DFT results

| formula | symmetry | case | method | remark | result | lab value |
|---|---|---|---|---|---|---|
| 1T-TiSe2 | - | -1.5% uniaxial strain along [1-100] | rev-vdW-DF2 | - | DOS near E_F (about ±0.2 eV) 0.333 states/eV per atom; mean Fermi speed 3.886 10⁵ m/s; strain energy per atom 1.671 meV/atom; uniaxial stress σ (positive in tension) -1.524 GPa | - |
| BiLi3O4 | I-42m | - | WC | - | conduction-band effective mass 0.46 m_e | - |
| Sn3As2Se3Te3 | C2/m | on the lattice of Sn3Sb2Se3Te3 | PBEsol | - | theoretical band gap 0.00 eV | - |
| FeCaSb2 | P4/nmm | at 2 GPa | PBEsol | doubtful | magnetocrystalline anisotropy K per atom (K > 0 for an easy axis) -0.055 meV/atom | - |
| AgZnNbO4 | I-4 | +1.5% biaxial strain in the (001) plane | LDA | - | conduction-band effective mass 0.63 m_e | - |
| NbGeO4 | Cmmm | +2% biaxial strain in the (001) plane, other dimensions held | HSE06 | - | DOS near E_F (about ±0.2 eV) 0.085 states/eV per atom | - |
| TiSn3S4Se4 | Pm | +3% uniaxial strain along [010] | optB88-vdW | - | DOS near E_F (about ±0.4 eV) 0.292 states/eV per atom | - |
| Co5Ti | F-43m | - | vdW-DF-cx+SOC | doubtful | DOS near E_F (about ±0.2 eV) 1.282 states/eV per atom; largest on-site spin moment 1.668 μ_B; maximum absolute local orbital moment 0.088 μ_B | - |
| BaPbScNbO6 | R3 | - | SOGGA | - | theoretical band gap 2.75 eV | - |
| MnAl | Pm-3m | +2.4% biaxial strain in the (001) plane | PBEsol+DMFT | - | maximum dynamically screened moment of a d shell in the paramagnetic state 1.977 μ_B; largest instantaneous d-electron local moment 2.579 μ_B | - |
| TiCaP2O8 | C2/m | - | mTASK | - | onset energy of strong light absorption (abs. coeff. 10/μm) 4.197 eV; reflectivity at 589 nm 7.864 %; index of refraction n for 589 nm light 1.779; extinction coefficient at 589 nm 0.000; index of refraction n for 193 nm light 1.747; extinction coefficient at 193 nm 0.487 | - |
| In2Ni5 | Cccm | - | r2SCAN | - | E_form -0.07 eV per atom | - |
| IrY6O12 | R-3 | +4.5% uniaxial strain along [0001] | optPBE-vdW | - | net magnetization 0.16 μB/atom | - |
| WS2 | R-3m | - | rVV10 | - | atomic volume 18.5 Å3/atom | WS2 (R3m): volume = 17.74 Å³/atom (diffraction) |
| BiCa4Se2Cl | I4/mmm | - | PBEsol | - | E_form -1.71 eV per atom | - |
| YBa4SbO8 | Cmmm | - | HSE06 | - | a-axis lattice constant 5.923 Å; unit-cell parameter b 13.46 Å; lattice parameter c 5.954 Å; density ρ 6.211 g/cm^3; mean NN distance 2.221 Å | - |
| C3H12AlN | R3m | at 2 GPa | rVV10 | doubtful | directionally averaged hole effective mass (harmonic mean) 2.414 m_e | - |
| Nb2WTaSi4As4 | I4mm | on the lattice of TaWNb2Si4P4 | PET-OMat-S (machine-learned potential) | - | Hill-averaged shear modulus G_H 119.3 GPa; Hill-averaged Young's modulus 302.1 GPa; elastic stiffness constant C11 430.9 GPa; elastic stiffness constant C12 60.27 GPa; elastic stiffness constant C13 141.2 GPa; elastic stiffness constant C33 394.6 GPa | - |
| BiVO3 | Pnma | - | PBE+U | - | atomic volume 12.5 Å3/atom | - |
| hexagonal La2O3 | - | - | PBEsol | - | theoretical lowest direct bandgap 3.859 eV | La2O3 (C-form, Ia-3): optical gap = 5.6 eV (film, onset of strong absorption, UV absorption edge) |
| SnMn3 | Fm-3m | - | PBEsol | not the ground state | orbital magnetic moment μ_L of the most magnetic species 0.009 μ_B | - |
| L12 Tl3Y | - | - | HSE06 | - | theoretical band gap 0.00 eV | band gap = 0 eV (L1_2, a metal, no gap) |
| monoclinic ZrO2 | P21/c | +2.25% shear strain between [100] and [010] | vdW-DF2 | doubtful | directionally averaged hole effective mass (harmonic mean) 2.518 m_e | - |
| Cu2SrO2 | I41/amd | +2% biaxial strain in the (001) plane | r2SCAN | - | strain component in the direction normal to (001) -1.346 % | - |